Calculated properties

formula; space group; experiment; method; elastic stiffness coefficient c33 [GPa]; elastic stiffness coefficient c44 [GPa]; elastic stiffness coefficient c66 [GPa]
α-elemental bismuth; -; C33 = 38.2 GPa (single crystal, 295 K), C44 = 11.3 GPa (single crystal, 293 K, ultrasonic), C66 = 19.4 GPa (at 290 K, by ultrasonic pulse echo overlap, on a single crystal); DFT (PBE); 28.5; 9.8; 22.2
skutterudite iridium triarsenide; -; -; DFT (LDA); 288; 87.6; 87.6
α-hafnium metal; -; C33 = 196.9 GPa (hcp, single crystal, 298 K, contains 4.1 mass% Zr), C44 = 55.7 GPa (single crystal, 300 K), C66 = 52 GPa (hcp, single crystal, 298 K, contains 4.1 mass% Zr); PBE+D3; 206; 54.3; 59.0
dimagnesium silicide; Fm-3m, No. 225; C44 = 46.4 GPa (300 K); r²SCANh; 131; 51.5; 51.5
413 MAX phase Ti4AlN3; -; -; r²SCAN+rVV10; 400; 174; 167
thallous selenate; Pnma, No. 62; -; r²SCANh; 27.7; 5.4; 8.7
rock-salt europium sulphide; -; C44 = 27.3 GPa (NaCl type, single crystal); PBE0; 122; 28.3; 28.3
B2 iron monoaluminide; -; -; revPBE+D3; 285; 163; 163
fcc gold; -; C44 = 42 GPa (fcc, 298 K); hybrid DFT (HSE06); 165; 35.3; 35.3
rutile germanium(IV) oxide; -; C33 = 599.4 GPa (rutile structure, 298 K), C44 = 161.5 GPa (single crystal, ultrasonics), C66 = 258.4 GPa (rutile structure, 298 K); PBE0; 604; 158; 263
alpha-elemental gadolinium; -; C33 = 71.91 GPa (hexagonal, single crystal, 298 K), C44 = 20.7 GPa (hcp, single crystal, 298 K); DFT (LDA); 81.4; 21.1; 25.3
Al2W3O12; Pbcn; -; BEEF-vdW; 128; 47.8; 32.4
CeS; Fm-3m; -; SCAN; 201; 26.8; 26.8
palladium monohydride; Fm-3m, No. 225; -; revPBE; 184; 58.9; 58.9
NaCaB5O6(OH)6·5H2O; P-1; -; SCAN; 67.2; 18.9; 14.3
perovskite europium(II) titanate; Pm-3m, No. 221; C44 = 116.3 GPa (cubic perovskite, single crystal, 288 K, resonant ultrasound spectroscopy); HSEsol; 390; 123; 123
CaF2; Fm-3m; C44 = 33.7 GPa (cubic, single crystal), C66 = 33.8 GPa (fluorite, single crystal); optB88-vdW; 165; 32.3; 32.3
C-type scandium sesquioxide; -; -; SCAN; 291; 92.0; 92.0
Bi12SiO20; I23; C44 = 24.7 GPa; vdW-DF2; 101; 19.3; 19.3
Mn3O4; I41/amd; -; r²SCAN+rVV10; 177; 49.5; 24.0
cubic aluminium arsenide; -; C44 = 59.9 GPa (zinc blende, 77 K); vdW-DF2; 94.7; 50.3; 50.3
Na3Li(SO4)2·6H2O; R3c, No. 161; -; DFT (PBEsol); 54.2; 14.1; 16.7
diamond-cubic Ge; Fd-3m; C44 = 66.66 GPa (single crystal, 298 K); vdW-DF-cx; 113; 59.6; 59.6
B1 barium monoselenide; -; -; LAK; 87.4; 17.0; 17.0